Rb2CrF5 (Pnma): calculated and measured properties

Volume: calculated: r²SCAN+rVV10 15.67 Å³/atom; r²SCAN+U 16.13 Å³/atom | lab: 16.11 Å³/atom (diffraction)